DFT (PBEsol) run on CdHg₂SSe₂ (Cmc2₁, No. 36) finished: computed Eg = 0.0 eV
HSE06+D3(BJ) run on La₃N₂ (R3̄m, No. 166), at the lattice parameters of Y₃N₂ finished: computed Eg = 0.0 eV
hybrid DFT (HSE06) run on CsPbCl₃ (R3̄c, No. 167), at the lattice parameters of CsPbBr₃ finished: computed Eg = 3.4 eV
hybrid DFT (HSE06) run on Fe₂Si (P3̄m1, No. 164), under +2.25% shear between [0001] and [112̄0] finished: computed Eg = 0.0 eV
hybrid DFT (HSE06) run on vacancy-ordered double perovskite Cs₂ZrBr₆ finished: computed Eg = 3.8 eV [measured: Cs2ZrBr6 (Fm-3m): optical gap = 3.76 eV (nanostructure, UV-visible absorption onset)]
DFT (r2SCAN) run on TaRhPt₂ (P4/mmm, No. 123) finished: computed Eg = 0.0 eV
r²SCAN+D3(BJ) run on Ba₂Bi₂O₂S₃ (C2/m, No. 12), under biaxial strain of -2.25% in the (100) plane finished: computed Eg = 2.0 eV
DFT-LDA run on Sc₄GeSe₂S (P2/m, No. 10) finished: computed Eg = 0.0 eV
LDA (VWN) run on SrSiAs₂ (I4̄2d, No. 122) finished: computed Eg = 0.7 eV
DD-RSH-CAM run on Sc2SiGeTe6 (R3) finished: computed Eg = 1.3 eV
hybrid DFT (HSE06) run on K₂Rb₂SSe (P4mm, No. 99) finished: computed Eg = 2.6 eV
HSE12s+SOC run on Pd₃PtGe₄ (Pm, No. 6) finished: computed Eg = 0.0 eV
hybrid DFT (HSE06) run on NiAs-type BaO finished: computed Eg = 3.8 eV [measured: BaO (rocksalt, Fm-3m): band gap = 4.0 eV]
hybrid DFT (HSE06) run on Al₅C₃N (P6₃mc, No. 186), under biaxial strain of +3% in the (101̄0) plane finished: computed Eg = 1.3 eV [measured: unstrained Al5C3N (alloy, P63/mmc): band gap = 2.2 eV]
DSH run on InAl₂PAs₂ (Imm2, No. 44), at p = 0.5 GPa finished: computed Eg = 2.3 eV
DFT (r2SCAN) run on NiCuTe (F4̄3m, No. 216), (001) in-plane biaxial strain of -3%, no out-of-plane cell relaxation finished: computed Eg = 0.0 eV
LDA (VWN) run on MgZrCo (Cmcm, No. 63), at p = 6 GPa finished: computed Eg = 0.0 eV
GW (G0W0 from r²SCAN) run on KMg2InSe2S2 (Fmm2) finished: computed Eg = 3.6 eV
hybrid DFT (HSE06) run on zircon-type HfSiO₄, (001) in-plane biaxial strain of +3%, no out-of-plane cell relaxation finished: computed Eg = 6.8 eV [measured: unstrained HfSiO4 (amorphous): band gap = 6.0 eV]
HSE06+D3(BJ) run on HfSSe (P3m1, No. 156), under biaxial strain of -4.5% in the (0001) plane finished: computed Eg = 0.6 eV
B3LYP run on Ga₄AlP₂As₃ (R3m, No. 160) finished: computed Eg = 2.1 eV
DFT (PBEsol) run on B₄P₂AsSb (P4̄m2, No. 115), uniaxial strain ε = -3% along [001] finished: computed Eg = 0.4 eV
hybrid DFT (HSE06) run on ScZr₂PdCu₂Al₃ (Amm2, No. 38) finished: computed Eg = 0.0 eV
DFT (r2SCAN) run on YNiSiN (P4/nmm, No. 129) finished: computed Eg = 0.0 eV
DFT (PBEsol) run on Hg₈SeTe₇ (P4̄2m, No. 111) finished: computed Eg = 0.0 eV
HSEsol+SOC run on Ca₂AgAu (Amm2, No. 38) finished: computed Eg = 0.0 eV
hybrid DFT (HSE06) run on LiLa₂TaO₆ (P2₁/c, No. 14) finished: computed Eg = 5.6 eV
hybrid DFT (HSE06) run on V₂InN (P6₃/mmc, No. 194) finished: computed Eg = 0.0 eV
mBEEF run on Hf₂S (P6₃/mmc, No. 194), under biaxial strain of +1.2% in the (101̄0) plane finished: computed Eg = 0.0 eV
HISS run on Y3Co2Pd (P4/mmm) finished: computed Eg = 0.0 eV
LDA+SOC run on CsAlTe₂ (Ama2, No. 40) finished: computed Eg = 2.0 eV
DD-r²SCANH run on C40 CrSi₂, under biaxial strain of -2% in the (0001) plane finished: computed Eg = 0.9 eV [measured: unstrained CrSi2 (P6222): band gap = 0.3 eV (approximate value)]